First-principles data

Compound & Symmetry & System & Method & Volume [Å³/atom] & observed \\
\hline
ScGaO2 & R3m & - & HSE06+D3 & 13.6 & - \\
SrGa$_4$ & I4/mmm & - & r²SCAN & 20.9 & volume = 21.19 Å³/atom (diffraction) \\
La$_3$W$_2$N$_6$ & I4/mmm & - & r²SCAN & 14.6 & - \\
NaYTiO$_4$ & P4/nmm & - & r2SCAN+rVV10 & 12.7 & - \\
CdP$_2$H$_6$I$_2$ & C2/m & - & r2SCAN+rVV10 & 19.3 & - \\
CsCl-type CaPd & Pm-3m & - & r2SCAN+rVV10 & 21.1 & - \\
Os$_3$IrB$_4$ & Pmm2 & - & r²SCAN & 10.4 & - \\
BaMgAs & P4/nmm & - & GGA-PBE & 33.0 & - \\
TiMnAs & P$\bar{6}$2m & - & r²SCAN & 14.7 & - \\
PbYCuS$_3$ & Pnma & - & r2SCAN+rVV10 & 21.4 & - \\
LaRhBi & Pnma & - & r2SCAN+rVV10 & 24.3 & - \\
PbHgTh$_2$N$_2$ & P4mm & - & r²SCAN & 23.5 & - \\
Hg$_5$In$_5$Sb$_6$Te$_4$ & P$\bar{4}$m2 & - & GGA-PBE & 36.6 & - \\
LiAsTeO$_6$ & P312 & - & r2SCAN+rVV10 & 10.9 & - \\
Pt6In2Sn2B & R-3m & - & r²SCAN & 18.5 & - \\
ZrMo$_2$O$_8$ & P$\bar{3}$m1 & - & r²SCAN & 16.7 & ZrMo2O8 (C2/c): volume = 13.00 Å³/atom (diffraction) \\
YThP$_2$ & R$\bar{3}$m & - & r²SCAN & 24.1 & - \\
rock-salt ThN & Fm$\bar{3}$m & - & r2SCAN+rVV10 & 17.1 & volume = 17.01 Å³/atom (diffraction) \\
GdCoP$_2$ & P4/nmm & - & r²SCAN & 16.7 & - \\
Ba$_3$Cd$_2$Zn$_4$O$_9$ & Immm & - & r²SCAN & 14.2 & - \\
BaPrNi$_2$ & Pmmn & spin-restricted & r²SCAN & 27.8 & - \\
ThGeS & P$\bar{3}$m1 & spin-restricted & r2SCAN+rVV10 & 26.0 & ThGeS (I4/mmm): volume = 22.18 Å³/atom (diffraction) \\
YZrSi$_2$ & Pmn2$_1$ & - & r²SCAN & 19.6 & - \\
Li$_8$HgCd$_3$Cl$_{16}$ & Pm & - & r2SCAN+rVV10 & 20.7 & - \\